Relaxed structures from a DFT study of Nb on La's site in LaAlO3 (R-3c)

They can include metastable forms and reference structures, such as a clean host or a free molecule. Learned potentials proposed many of the starting structures, and made any amorphous part.

A periodic cell (Al16La15NbO48, charge +2), relaxed in r2SCAN:
80
Lattice="-5.3688 3.0997 8.7405 -5.3688 -3.0997 -8.7405 0 -6.1993 8.7405" pbc="T T T"
Nb -5.366 -3.099 -5.996
O -5.143 -4.699 -3.147
O -6.863 -2.492 -3.145
O -4.091 -2.105 -3.142
Al -5.366 -3.1 -2.18
La -5.349 -6.152 -1.115
La -8.016 -1.586 -1.112
La -2.729 -1.558 -1.113
O -6.603 -4.039 -1.015
O -3.935 -3.703 -1.016
O -5.559 -1.566 -1.01
Al -8.043 -4.668 0.011
Al -2.672 -4.637 0.01
Al -5.386 -0.001 0.011
O -4.105 -5.295 1.091
O -7.901 -3.094 1.088
La -5.371 -3.101 1.09
O -4.098 -0.911 1.093
O -5.084 -7.877 1.19
O -6.791 -5.673 1.167
O -2.427 -3.047 1.167
O -9.647 -0.955 1.191
O -6.884 -0.58 1.168
O -1.369 -0.462 1.193
Al -5.307 -6.207 2.203
Al -8.085 -1.602 2.202
Al -2.709 -1.496 2.202
O -6.377 -7.61 3.237
O -0.951 -1.718 3.231
O -8.769 0.025 3.236
O -3.91 -6.714 3.33
O -5.594 -4.691 3.298
La -2.683 -4.668 3.303
La -8.061 -4.641 3.302
O -9.224 -2.557 3.33
O -3.877 -2.507 3.296
O -6.625 -2.111 3.295
La -5.353 0.007 3.3
O -2.962 -0.039 3.334
Al -2.765 -7.716 4.401
Al -5.367 -3.101 4.388
Al -10.665 -3.048 4.399
Al -2.671 1.46 4.4
O -7.808 -6.213 5.355
O -1.453 -3.651 5.355
O -6.849 0.564 5.357
La -5.351 -6.216 5.499
O -2.463 -6.186 5.488
O -9.494 -4.072 5.49
O -4.123 -4.037 5.475
O -6.799 -3.712 5.473
La -8.073 -1.57 5.496
O -5.181 -1.554 5.472
La -2.687 -1.53 5.498
O -4.147 0.958 5.489
Al -8.038 -4.67 6.54
Al -2.672 -4.629 6.539
Al -5.392 -0.006 6.54
O -9.275 -5.633 7.637
O -6.629 -5.303 7.635
O -1.218 -5.216 7.638
La -5.368 -3.099 7.603
O -2.83 -3.098 7.64
O -6.641 -0.91 7.638
O -5.606 1.546 7.64
O -3.938 -5.564 7.655
O -8.214 -3.11 7.656
O -3.949 -0.634 7.653
La -7.976 -4.6 9.789
O -5.24 -4.645 9.816
La -2.77 -4.616 9.79
O -6.772 -2.44 9.821
O -4.092 -2.218 9.819
La -5.36 -0.098 9.792
Al -5.368 -3.102 10.916
O -6.662 -4.068 11.989
O -3.886 -3.744 11.989
O -5.553 -1.499 11.989
La -5.37 -3.1 14.168
Al -5.367 -3.1 17.359

A periodic cell (Al16La15NbO48, charge +2), relaxed in HSE06:
80
Lattice="-5.3688 3.0997 8.7405 -5.3688 -3.0997 -8.7405 0 -6.1993 8.7405" pbc="T T T"
Nb -5.367 -3.101 -4.899
O -5.059 -4.511 -3.372
O -6.747 -2.65 -3.366
O -4.291 -2.124 -3.369
Al -5.368 -3.101 -2.05
La -5.35 -6.253 -1.074
O -6.578 -4.106 -1.078
O -3.898 -3.651 -1.075
O -5.629 -1.559 -1.069
La -8.104 -1.548 -1.072
La -2.653 -1.508 -1.072
Al -8.042 -4.675 0.016
Al -2.67 -4.633 0.017
Al -5.392 -0.001 0.017
O -5.124 -7.693 0.947
O -9.466 -1.008 0.95
O -1.508 -0.589 0.952
O -4.128 -5.211 1.072
O -7.818 -3.115 1.066
La -5.37 -3.098 1.129
O -4.154 -0.968 1.072
O -6.831 -5.663 1.209
O -2.411 -3.083 1.205
O -6.853 -0.551 1.212
Al -5.293 -6.256 2.154
Al -8.138 -1.591 2.153
Al -2.674 -1.459 2.153
O -3.844 -6.736 3.218
O -9.277 -2.612 3.218
O -2.986 0.027 3.228
O -6.308 -7.617 3.324
O -5.57 -4.71 3.314
La -2.699 -4.661 3.254
La -8.051 -4.637 3.253
O -3.877 -2.48 3.307
O -6.66 -2.131 3.309
O -0.983 -1.65 3.323
O -8.816 -0.039 3.324
La -5.356 -0.012 3.253
Al -2.72 -7.696 4.352
Al -10.672 -3.099 4.351
Al -5.368 -3.102 4.382
Al -2.711 1.489 4.353
O -7.781 -6.252 5.379
O -1.43 -3.604 5.381
O -6.896 0.567 5.384
O -2.518 -6.198 5.454
La -5.365 -6.105 5.511
O -9.479 -4.013 5.461
O -4.099 -3.995 5.477
O -6.777 -3.751 5.479
La -7.97 -1.606 5.51
O -5.226 -1.55 5.469
La -2.77 -1.593 5.506
O -4.104 0.921 5.465
Al -8.044 -4.667 6.543
Al -2.677 -4.636 6.543
Al -5.386 -0.005 6.543
O -9.302 -5.619 7.556
O -3.945 -5.589 7.637
O -1.226 -5.252 7.557
O -8.235 -3.098 7.643
O -3.933 -0.633 7.639
O -5.581 1.553 7.565
O -6.639 -5.29 7.658
La -5.368 -3.105 7.694
O -2.845 -3.113 7.662
O -6.627 -0.918 7.654
La -2.687 -4.673 9.797
La -8.07 -4.644 9.795
O -5.165 -4.645 9.818
O -6.808 -2.501 9.823
O -4.128 -2.151 9.825
La -5.344 0.006 9.794
Al -5.369 -3.102 10.906
O -6.625 -4.117 11.991
O -3.87 -3.69 11.994
O -5.617 -1.516 11.998
La -5.367 -3.101 14.202
Al -5.368 -3.101 17.47

A periodic cell (Al16La15NbO48, charge +1, net moment 1 μB), relaxed in HSE06 with forces of up to 0.12 eV/Å left:
80
Lattice="-5.3688 3.0997 8.7405 -5.3688 -3.0997 -8.7405 0 -6.1993 8.7405" pbc="T T T"
Nb -5.188 -3.826 -5.757
Al -8.016 -1.56 -4.371
Al -2.757 -1.55 -4.37
O -5.231 -4.394 -3.689
O -6.774 -2.227 -3.154
O -4.014 -2.052 -3.078
Al -5.366 -3.058 -2.251
O -6.674 -4.096 -1.273
O -4.026 -3.939 -1.187
La -8.018 -1.555 -1.127
La -2.73 -1.525 -1.123
La -5.354 -6.222 -1.027
O -5.496 -1.67 -0.898
Al -5.368 -9.285 0.004
Al -8.03 -4.665 -0.015
O -2.53 -2.988 0.944
O -5.153 -7.677 1.02
O -6.685 -5.463 1.04
O -7.825 -3.03 0.985
La -5.325 -3.137 1.077
O -9.445 -0.851 1.148
O -3.94 -0.717 1.081
O -4.021 -5.242 1.181
O -6.707 -0.565 1.259
O -1.188 -0.573 1.417
Al -7.966 -1.578 2.148
Al -5.363 -6.23 2.213
Al -2.689 -1.54 2.193
O -9.454 -2.47 3.103
O -3.999 -2.484 3.149
O -6.757 -7.033 3.184
O -1.248 -2.288 3.237
O -3.984 -6.786 3.34
La -8.024 -4.707 3.278
O -5.561 -4.658 3.326
La -2.712 -4.692 3.293
O -6.738 -2.234 3.344
O -8.545 -0.099 3.348
La -5.302 0.01 3.302
O -2.815 -0.098 3.437
Al -5.358 -3.095 4.371
O -7.98 -6.083 5.345
La -5.4 -6.217 5.414
O -2.421 -6.125 5.391
O -4 -3.92 5.406
O -5.17 -1.501 5.38
O -6.749 0.662 5.38
O -9.391 -3.793 5.479
La -8.042 -1.548 5.474
La -2.678 -1.528 5.479
O -6.698 -3.721 5.581
O -1.324 -3.651 5.619
O -4.061 0.939 5.577
Al -5.376 -0.019 6.543
Al -2.686 -4.651 6.566
Al -8.053 -4.649 6.565
O -4.061 -5.596 7.485
O -6.685 -0.97 7.54
O -9.413 -5.605 7.552
La -5.362 -3.163 7.621
O -6.728 -5.462 7.652
O -4.007 -0.734 7.676
O -1.386 -5.407 7.763
O -8.176 -3.209 7.78
O -2.879 -3.181 7.752
O -5.584 1.482 7.752
Al -5.355 -6.195 8.742
Al -8.049 -1.566 8.718
O -5.204 -4.558 9.698
La -5.394 -0.121 9.717
La -8.051 -4.635 9.846
O -6.704 -2.323 9.848
La -2.657 -4.622 9.881
O -4.002 -2.16 9.973
Al -5.372 -3.129 10.929
O -6.74 -4.126 11.879
O -4.048 -3.906 12.024
O -5.532 -1.668 12.17
Al -5.384 -0.083 13.15
La -5.347 -3.149 14.209

A periodic cell (Al16La15NbO48, net moment 2 μB), relaxed in HSE06:
80
Lattice="-5.3688 3.0997 8.7405 -5.3688 -3.0997 -8.7405 0 -6.1993 8.7405" pbc="T T T"
Al -5.358 -3.098 -8.71
Nb -5.88 -3.16 -4.887
O -4.3 -2.307 -3.585
O -5.37 -4.63 -3.296
O -6.878 -2.466 -3.174
Al -5.343 -3.11 -2.124
O -3.838 -3.753 -1.239
La -5.347 -6.221 -1.082
La -8.078 -1.546 -1.062
O -5.331 -1.535 -1.148
La -2.649 -1.52 -1.079
O -6.53 -3.963 -0.944
Al -8.05 -4.659 0.01
O -5.344 -7.657 0.933
O -6.834 -0.731 0.931
O -1.525 -0.668 0.906
O -4.192 -5.258 0.975
O -8.062 -3.102 1.074
La -5.372 -3.101 1.118
O -2.596 -3.098 1.116
O -9.495 -0.852 1.161
O -4.17 -0.882 1.215
O -6.877 -5.522 1.273
Al -5.338 -6.261 2.181
Al -8.075 -1.529 2.186
Al -2.663 -1.54 2.164
O -3.784 -6.844 3.072
O -6.533 -2.286 3.125
La -2.68 -4.697 3.238
O -1.097 -2.037 3.18
O -5.391 -4.726 3.343
La -8.043 -4.605 3.269
O -7.878 -0.007 3.256
La -5.393 0.003 3.254
O -2.666 -0.004 3.292
O -6.452 -7.274 3.395
O -9.185 -2.459 3.403
O -3.842 -2.456 3.385
Al -8.087 1.524 4.315
Al -10.716 -3.089 4.351
Al -5.37 -3.11 4.372
O -1.506 -3.79 5.297
O -4.2 0.906 5.334
O -7.985 -6.186 5.409
O -6.864 -3.746 5.36
La -8.062 -1.527 5.426
O -5.363 -1.515 5.415
La -5.359 -6.183 5.463
O -2.77 -6.224 5.457
La -2.761 -1.631 5.496
O -9.558 -3.971 5.568
O -4.18 -3.922 5.616
O -6.916 0.701 5.614
Al -8.049 -4.645 6.543
Al -2.693 -4.656 6.552
Al -5.383 0.001 6.552
O -1.196 -5.367 7.471
O -6.554 -5.335 7.519
O -3.862 -0.697 7.502
O -9.239 -5.557 7.705
O -8.092 -3.112 7.655
La -5.399 -3.106 7.679
O -2.639 -3.103 7.654
O -5.369 1.527 7.659
O -3.869 -5.491 7.788
O -6.542 -0.894 7.762
Al -5.356 -6.199 8.734
Al -8.038 -1.551 8.739
O -4.189 -2.236 9.689
La -8.094 -4.713 9.834
La -2.643 -4.656 9.837
La -5.342 0.061 9.842
O -5.369 -4.668 9.85
O -6.875 -2.461 9.937
Al -5.369 -3.092 10.912
O -3.837 -3.756 11.872
O -5.401 -1.495 11.967
O -6.52 -3.929 12.181
Al -2.741 -4.614 13.106
La -5.393 -3.091 14.212

A periodic cell (Al16La15NbO48, charge -1, net moment 1 μB), relaxed in HSE06:
80
Lattice="-5.3688 3.0997 8.7405 -5.3688 -3.0997 -8.7405 0 -6.1993 8.7405" pbc="T T T"
Al -5.348 -3.092 -8.674
Nb -6.125 -3.326 -5.157
Al -2.705 -1.569 -4.395
O -5.247 -4.495 -3.499
O -6.748 -2.332 -3.251
O -4.006 -2.109 -3.134
Al -5.341 -3.095 -2.194
O -6.643 -4.083 -1.169
O -3.981 -3.904 -1.174
La -5.331 -6.215 -1.079
La -8.054 -1.536 -1.079
La -2.683 -1.539 -1.136
O -5.504 -1.655 -0.978
O -5.159 -7.605 0.888
O -2.509 -2.991 0.917
O -7.872 -3.038 0.979
O -9.303 -0.816 0.977
O -6.768 -5.493 1.148
La -5.399 -3.115 1.074
O -3.989 -0.763 1.05
O -4.071 -5.187 1.18
O -6.669 -0.62 1.203
O -1.27 -0.57 1.359
Al -2.726 -1.592 2.128
Al -5.348 -6.268 2.197
Al -8.075 -1.529 2.191
O -9.353 -2.553 3.145
O -4.042 -2.531 3.095
O -6.624 -7.313 3.186
O -3.905 -6.848 3.243
La -8.05 -4.621 3.248
La -2.688 -4.669 3.27
O -6.698 -2.34 3.264
O -1.351 -2.349 3.26
La -5.405 -0.007 3.277
O -5.556 -4.775 3.409
O -8.09 -0.081 3.381
O -2.881 -0.083 3.384
Al -10.712 -3.102 4.359
Al -5.365 -3.105 4.363
O -7.876 -6.077 5.304
O -5.202 -1.443 5.308
La -5.35 -6.233 5.422
O -2.504 -6.111 5.359
O -4.009 -3.884 5.427
La -8.063 -1.511 5.404
O -9.379 -3.813 5.482
La -2.646 -1.544 5.462
O -6.726 0.769 5.489
O -6.7 -3.669 5.598
O -1.299 -3.72 5.608
O -4.064 1.022 5.568
Al -8.04 -4.636 6.556
Al -2.684 -4.645 6.558
Al -5.364 0.003 6.554
O -9.412 -5.607 7.478
O -4.043 -5.593 7.496
O -6.671 -0.994 7.524
O -6.712 -5.446 7.634
La -5.37 -3.102 7.64
O -3.983 -0.727 7.622
O -1.372 -5.444 7.706
O -8.186 -3.221 7.812
O -2.848 -3.19 7.768
O -5.561 1.464 7.794
Al -5.361 -6.198 8.721
Al -8.041 -1.56 8.727
Al -2.685 -1.558 8.735
O -5.206 -4.555 9.697
La -2.665 -4.653 9.833
La -5.348 0.053 9.845
La -8.08 -4.694 9.891
O -6.745 -2.329 9.873
O -4.071 -2.114 9.914
Al -5.363 -3.088 10.917
O -6.643 -4.059 11.931
O -3.962 -3.829 11.967
O -5.504 -1.637 12.154
Al -2.725 -4.587 13.123
La -5.399 -3.081 14.215

A periodic cell (Al16La15NbO48, charge -2, net moment 2 μB), relaxed in HSE06:
80
Lattice="-5.3688 3.0997 8.7405 -5.3688 -3.0997 -8.7405 0 -6.1993 8.7405" pbc="T T T"
Nb -6.121 -3.195 -5.369
O -5.189 -4.655 -3.273
O -6.732 -2.357 -3.276
O -3.995 -2.142 -3.127
Al -5.344 -3.11 -2.2
O -6.666 -4.049 -1.15
La -5.359 -6.196 -1.107
O -3.986 -3.819 -1.08
La -8.052 -1.559 -1.085
La -2.669 -1.554 -1.116
O -5.543 -1.621 -1.011
Al -10.715 0.002 0.03
O -5.19 -7.627 0.92
O -7.874 -3.038 1.009
O -2.487 -3.045 0.972
O -9.333 -0.836 0.986
O -4.018 -0.837 1.035
O -6.746 -5.474 1.117
La -5.394 -3.112 1.067
O -4.058 -5.216 1.189
O -6.691 -0.605 1.194
O -1.323 -0.649 1.217
Al -2.725 -1.611 2.128
Al -5.347 -6.232 2.192
Al -8.078 -1.524 2.199
O -4.025 -2.517 3.12
O -6.665 -7.155 3.215
O -9.34 -2.543 3.186
O -3.928 -6.84 3.266
La -2.679 -4.655 3.28
La -8.042 -4.637 3.267
O -6.687 -2.296 3.277
O -1.337 -2.328 3.277
La -5.407 -0.006 3.279
O -2.901 -0.037 3.319
O -5.546 -4.727 3.385
O -8.133 -0.062 3.357
Al -8.077 1.524 4.344
Al -8.085 -7.682 4.398
Al -10.714 -3.091 4.374
Al -5.361 -3.097 4.369
O -5.174 -1.458 5.328
La -5.349 -6.262 5.41
O -7.852 -6.112 5.374
O -2.504 -6.137 5.367
O -9.388 -3.931 5.44
O -4.023 -3.915 5.432
La -8.089 -1.516 5.415
La -2.607 -1.518 5.425
O -6.719 0.739 5.458
O -6.714 -3.665 5.584
O -1.327 -3.745 5.58
O -4.05 0.994 5.556
Al -5.359 -0.007 6.547
Al -2.686 -4.654 6.555
Al -8.04 -4.64 6.562
O -9.39 -5.606 7.514
O -4.021 -5.608 7.512
O -6.68 -0.985 7.521
La -5.353 -3.097 7.638
O -3.99 -0.723 7.643
O -6.695 -5.373 7.671
O -1.343 -5.419 7.675
O -5.545 1.471 7.741
O -8.239 -3.182 7.758
O -2.839 -3.188 7.764
Al -5.359 -6.193 8.724
Al -8.043 -1.563 8.732
Al -2.687 -1.554 8.742
O -5.149 -4.58 9.733
O -6.739 -2.391 9.826
La -8.096 -4.685 9.879
La -2.627 -4.665 9.856
O -4.057 -2.123 9.925
La -5.339 0.077 9.871
Al -5.36 -3.092 10.914
O -6.657 -4.056 11.919
O -3.983 -3.789 12.026
O -5.54 -1.619 12.114
La -5.388 -3.076 14.209

A periodic cell (Al16La15NbO48, charge +2), relaxed in DD-RSH-CAM:
80
Lattice="-5.3688 3.0997 8.7405 -5.3688 -3.0997 -8.7405 0 -6.1993 8.7405" pbc="T T T"
Nb -5.367 -3.101 -4.881
O -5.059 -4.507 -3.367
O -6.745 -2.654 -3.362
O -4.294 -2.126 -3.367
Al -5.368 -3.101 -2.043
La -5.35 -6.251 -1.075
O -6.578 -4.1 -1.073
O -3.901 -3.65 -1.071
O -5.624 -1.562 -1.066
La -8.103 -1.543 -1.075
La -2.648 -1.507 -1.073
Al -8.042 -4.675 0.015
Al -2.67 -4.633 0.015
Al -5.393 -0.001 0.015
O -5.127 -7.686 0.934
O -9.458 -1.011 0.937
O -1.514 -0.596 0.938
O -4.121 -5.213 1.072
O -7.825 -3.12 1.065
La -5.372 -3.102 1.131
O -4.157 -0.963 1.071
O -6.822 -5.663 1.212
O -2.419 -3.076 1.208
O -6.856 -0.561 1.214
Al -5.282 -6.258 2.149
Al -8.145 -1.599 2.148
Al -2.678 -1.448 2.148
O -3.841 -6.734 3.215
O -9.278 -2.613 3.214
O -2.987 0.029 3.224
O -6.298 -7.629 3.333
O -5.559 -4.711 3.315
La -2.695 -4.654 3.253
La -8.046 -4.639 3.251
O -3.882 -2.47 3.309
O -6.664 -2.137 3.31
O -0.977 -1.634 3.332
O -8.832 -0.04 3.33
La -5.361 -0.009 3.255
Al -2.724 -7.685 4.354
Al -10.661 -3.101 4.351
Al -5.367 -3.102 4.387
Al -2.718 1.481 4.354
O -7.788 -6.262 5.376
O -1.417 -3.604 5.377
O -6.903 0.574 5.381
O -2.523 -6.194 5.455
La -5.365 -6.105 5.511
O -9.475 -4.014 5.46
O -4.095 -3.989 5.481
O -6.772 -3.761 5.481
La -7.971 -1.61 5.508
O -5.236 -1.55 5.474
La -2.772 -1.597 5.505
O -4.105 0.914 5.463
Al -8.044 -4.667 6.546
Al -2.678 -4.636 6.546
Al -5.386 -0.005 6.545
O -9.306 -5.613 7.553
O -3.948 -5.584 7.638
O -1.228 -5.256 7.553
O -8.228 -3.098 7.642
O -3.935 -0.636 7.639
O -5.573 1.554 7.562
O -6.641 -5.295 7.658
La -5.366 -3.104 7.697
O -2.837 -3.112 7.661
O -6.631 -0.913 7.654
La -2.687 -4.676 9.8
La -8.071 -4.644 9.796
O -5.174 -4.646 9.817
O -6.805 -2.494 9.819
O -4.123 -2.16 9.822
La -5.347 0.005 9.797
Al -5.369 -3.102 10.901
O -6.631 -4.109 11.991
O -3.871 -3.696 11.993
O -5.607 -1.514 11.997
La -5.369 -3.105 14.203
Al -5.368 -3.101 17.474

A periodic cell (Al16La15NbO48, charge +1, net moment 1 μB), relaxed in DD-RSH-CAM:
80
Lattice="-5.3688 3.0997 8.7405 -5.3688 -3.0997 -8.7405 0 -6.1993 8.7405" pbc="T T T"
Nb -5.177 -3.847 -5.758
Al -8.016 -1.56 -4.372
Al -2.762 -1.551 -4.37
O -5.226 -4.399 -3.692
O -6.773 -2.222 -3.155
O -4.011 -2.057 -3.079
Al -5.365 -3.055 -2.256
O -6.676 -4.084 -1.274
O -4.026 -3.936 -1.186
La -8.018 -1.554 -1.131
La -2.731 -1.523 -1.128
La -5.355 -6.217 -1.027
O -5.489 -1.663 -0.904
Al -5.367 -9.284 0.009
Al -8.029 -4.665 -0.017
O -2.53 -2.986 0.946
O -5.169 -7.664 1.008
O -6.682 -5.448 1.043
O -7.836 -3.027 0.98
La -5.324 -3.141 1.074
O -3.935 -0.718 1.079
O -4.015 -5.246 1.178
O -9.445 -0.843 1.16
O -6.705 -0.574 1.255
O -1.176 -0.578 1.428
Al -7.961 -1.58 2.143
Al -5.363 -6.229 2.212
Al -2.686 -1.537 2.196
O -9.459 -2.465 3.101
O -3.999 -2.476 3.15
O -6.772 -7.008 3.182
O -1.241 -2.284 3.239
O -3.987 -6.792 3.336
La -8.018 -4.71 3.281
O -5.544 -4.658 3.33
La -2.716 -4.692 3.291
O -6.739 -2.245 3.335
La -5.305 0.015 3.302
O -8.539 -0.112 3.355
O -2.825 -0.091 3.432
Al -5.357 -3.095 4.37
La -5.402 -6.222 5.412
O -7.986 -6.086 5.352
O -2.44 -6.121 5.391
O -4 -3.909 5.413
O -5.184 -1.499 5.375
O -6.75 0.671 5.387
O -9.393 -3.796 5.476
La -8.039 -1.55 5.476
La -2.677 -1.528 5.476
O -6.698 -3.728 5.577
O -1.32 -3.66 5.615
O -4.061 0.932 5.578
Al -5.377 -0.021 6.542
Al -2.688 -4.651 6.569
Al -8.054 -4.65 6.565
O -4.064 -5.586 7.488
O -6.687 -0.965 7.543
O -9.415 -5.6 7.558
La -5.353 -3.164 7.623
O -6.729 -5.459 7.654
O -4.009 -0.744 7.672
O -1.387 -5.42 7.762
O -8.171 -3.207 7.776
O -2.86 -3.182 7.754
O -5.574 1.478 7.759
Al -5.355 -6.192 8.741
Al -8.049 -1.567 8.718
O -5.211 -4.563 9.705
La -5.394 -0.131 9.71
O -6.701 -2.324 9.844
La -8.057 -4.638 9.85
La -2.658 -4.625 9.88
O -3.997 -2.168 9.975
Al -5.373 -3.131 10.929
O -6.747 -4.118 11.883
O -4.056 -3.905 12.03
O -5.529 -1.667 12.167
Al -5.387 -0.091 13.151
La -5.352 -3.155 14.213

A periodic cell (Al16La15NbO48, net moment 2 μB), relaxed in DD-RSH-CAM:
80
Lattice="-5.3688 3.0997 8.7405 -5.3688 -3.0997 -8.7405 0 -6.1993 8.7405" pbc="T T T"
Al -5.356 -3.098 -8.714
Nb -5.886 -3.156 -4.876
Al -2.723 -1.575 -4.43
O -4.297 -2.311 -3.579
O -5.379 -4.625 -3.3
O -6.879 -2.465 -3.172
Al -5.344 -3.112 -2.117
O -3.843 -3.759 -1.239
La -5.345 -6.221 -1.08
La -8.079 -1.544 -1.058
O -5.324 -1.538 -1.143
La -2.649 -1.518 -1.083
O -6.529 -3.962 -0.941
Al -8.049 -4.659 0.014
Al -5.354 -0.001 -0.004
O -5.346 -7.665 0.938
O -6.821 -0.735 0.937
O -1.512 -0.68 0.906
O -4.184 -5.269 0.973
O -8.058 -3.108 1.079
La -5.37 -3.104 1.121
O -2.607 -3.1 1.121
O -9.473 -0.861 1.128
O -4.16 -0.876 1.218
O -6.872 -5.526 1.271
Al -5.334 -6.266 2.184
Al -8.073 -1.53 2.183
Al -2.659 -1.539 2.167
O -3.786 -6.848 3.073
O -6.535 -2.288 3.131
La -2.68 -4.699 3.239
O -1.102 -2.039 3.184
O -7.879 -0.005 3.248
O -5.38 -4.723 3.341
La -8.042 -4.604 3.266
La -5.393 0.005 3.254
O -2.652 -0.002 3.292
O -6.458 -7.265 3.401
O -9.189 -2.451 3.394
O -3.846 -2.447 3.391
Al -10.718 -3.085 4.348
Al -5.373 -3.111 4.374
O -1.506 -3.792 5.3
O -4.201 0.899 5.328
O -8.002 -6.188 5.413
O -6.863 -3.76 5.356
La -8.065 -1.528 5.425
O -5.373 -1.518 5.423
La -5.361 -6.188 5.462
O -2.777 -6.224 5.456
La -2.77 -1.635 5.504
O -9.556 -3.96 5.564
O -4.181 -3.919 5.619
O -6.917 0.7 5.606
Al -8.051 -4.643 6.542
Al -2.696 -4.657 6.554
Al -5.386 0.003 6.552
O -1.201 -5.366 7.473
O -6.557 -5.339 7.52
O -3.866 -0.695 7.508
O -8.078 -3.108 7.65
O -5.366 1.534 7.646
O -9.245 -5.54 7.701
La -5.399 -3.101 7.683
O -2.636 -3.101 7.655
O -3.873 -5.491 7.786
O -6.548 -0.88 7.764
Al -8.036 -1.551 8.738
O -4.183 -2.24 9.694
La -8.094 -4.713 9.833
O -5.374 -4.666 9.847
La -2.643 -4.661 9.839
La -5.343 0.06 9.842
O -6.867 -2.456 9.931
Al -5.369 -3.091 10.91
O -3.841 -3.762 11.874
O -5.395 -1.493 11.967
O -6.524 -3.923 12.174
Al -2.748 -4.611 13.108
La -5.397 -3.089 14.209

A periodic cell (Al16La15NbO48, charge -1, net moment 1 μB), relaxed in DD-RSH-CAM:
80
Lattice="-5.3688 3.0997 8.7405 -5.3688 -3.0997 -8.7405 0 -6.1993 8.7405" pbc="T T T"
Al -5.348 -3.092 -8.671
Nb -6.131 -3.331 -5.153
O -5.251 -4.5 -3.492
O -6.745 -2.332 -3.255
O -3.999 -2.118 -3.136
Al -5.34 -3.097 -2.195
O -6.65 -4.076 -1.17
O -3.986 -3.907 -1.17
La -5.33 -6.214 -1.079
La -8.054 -1.533 -1.078
La -2.68 -1.536 -1.135
O -5.496 -1.655 -0.984
O -5.169 -7.606 0.89
O -2.518 -2.993 0.921
O -7.881 -3.039 0.978
O -9.299 -0.81 0.979
O -6.763 -5.485 1.146
La -5.4 -3.12 1.074
O -3.988 -0.762 1.05
O -4.064 -5.198 1.178
O -6.665 -0.629 1.197
O -1.274 -0.579 1.349
Al -2.728 -1.593 2.127
Al -5.348 -6.271 2.197
Al -8.073 -1.529 2.19
O -9.351 -2.546 3.148
O -4.044 -2.525 3.097
O -6.634 -7.298 3.188
O -3.907 -6.854 3.244
La -8.048 -4.62 3.247
La -2.689 -4.67 3.27
O -6.698 -2.347 3.261
O -1.352 -2.348 3.262
La -5.407 -0.004 3.275
O -5.545 -4.775 3.408
O -8.065 -0.08 3.379
O -2.88 -0.083 3.383
Al -8.072 1.531 4.344
Al -10.711 -3.101 4.359
Al -5.365 -3.106 4.363
O -7.885 -6.081 5.308
O -5.213 -1.443 5.31
La -5.352 -6.236 5.421
O -2.512 -6.11 5.361
O -4.008 -3.878 5.428
La -8.067 -1.512 5.404
O -9.377 -3.812 5.482
La -2.654 -1.547 5.465
O -6.72 0.777 5.49
O -6.697 -3.678 5.594
O -1.298 -3.725 5.605
O -4.059 1.015 5.569
Al -8.04 -4.637 6.556
Al -2.685 -4.645 6.558
Al -5.366 0.004 6.554
O -9.413 -5.597 7.482
O -4.045 -5.586 7.499
O -6.678 -0.983 7.525
O -6.712 -5.449 7.633
La -5.37 -3.1 7.641
O -3.989 -0.734 7.623
O -1.373 -5.447 7.703
O -8.175 -3.218 7.807
O -2.84 -3.189 7.766
O -5.549 1.464 7.794
Al -5.36 -6.199 8.72
Al -8.04 -1.56 8.727
Al -2.686 -1.559 8.736
O -5.214 -4.557 9.699
La -2.663 -4.655 9.834
La -5.35 0.053 9.848
La -8.082 -4.695 9.89
O -6.738 -2.322 9.869
O -4.064 -2.123 9.915
Al -5.363 -3.087 10.917
O -6.647 -4.046 11.93
O -3.969 -3.834 11.972
O -5.496 -1.632 12.152
Al -2.728 -4.586 13.123
La -5.4 -3.082 14.216

A periodic cell (Al16La15NbO48, charge -2, net moment 2 μB), relaxed in DD-RSH-CAM:
80
Lattice="-5.3688 3.0997 8.7405 -5.3688 -3.0997 -8.7405 0 -6.1993 8.7405" pbc="T T T"
Nb -6.075 -3.142 -5.437
Al -2.71 -1.576 -4.397
O -5.194 -4.663 -3.262
O -6.706 -2.384 -3.318
O -3.986 -2.156 -3.129
Al -5.347 -3.115 -2.208
O -6.701 -4.036 -1.174
La -5.357 -6.194 -1.107
O -4.004 -3.83 -1.068
La -2.671 -1.553 -1.113
La -8.05 -1.549 -1.075
O -5.539 -1.621 -1.02
Al -10.71 0.005 0.024
O -5.186 -7.635 0.931
O -7.889 -3.038 1.004
O -2.492 -3.037 0.987
O -9.33 -0.827 0.989
O -6.73 -5.465 1.101
La -5.39 -3.112 1.072
O -4.014 -0.82 1.054
O -4.041 -5.228 1.193
O -6.685 -0.616 1.19
O -1.315 -0.634 1.218
Al -2.72 -1.605 2.141
Al -5.343 -6.228 2.186
Al -8.078 -1.523 2.198
O -4.014 -2.508 3.143
O -6.669 -7.157 3.195
O -9.34 -2.536 3.184
O -3.942 -6.856 3.27
La -2.678 -4.667 3.279
La -8.043 -4.635 3.272
O -6.686 -2.299 3.278
O -1.318 -2.275 3.297
La -5.409 0 3.275
O -5.537 -4.727 3.382
O -8.115 -0.058 3.351
O -2.848 -0.061 3.35
Al -8.082 -7.698 4.4
Al -10.715 -3.081 4.375
Al -5.368 -3.102 4.369
O -5.181 -1.465 5.339
La -5.339 -6.249 5.42
O -7.854 -6.129 5.372
O -2.518 -6.136 5.37
O -9.39 -3.93 5.442
O -4.029 -3.902 5.445
La -8.092 -1.519 5.415
O -6.704 0.749 5.448
La -2.666 -1.566 5.481
O -6.718 -3.68 5.576
O -1.345 -3.736 5.569
O -4.025 0.962 5.569
Al -2.689 -4.659 6.554
Al -8.042 -4.646 6.558
Al -5.366 -0.004 6.552
O -9.39 -5.6 7.514
O -4.022 -5.597 7.524
O -6.704 -0.962 7.515
La -5.381 -3.101 7.649
O -4.012 -0.747 7.649
O -6.701 -5.388 7.665
O -1.342 -5.414 7.671
O -2.84 -3.175 7.746
O -5.534 1.47 7.745
O -8.223 -3.179 7.753
Al -5.362 -6.198 8.724
Al -8.045 -1.557 8.734
Al -2.689 -1.552 8.747
O -5.173 -4.58 9.733
La -2.655 -4.648 9.826
O -6.722 -2.369 9.819
La -8.085 -4.677 9.872
O -4.038 -2.147 9.935
La -5.342 0.059 9.868
Al -5.361 -3.091 10.918
O -6.668 -4.038 11.915
O -3.993 -3.821 12.029
O -5.532 -1.609 12.11
La -5.389 -3.085 14.206
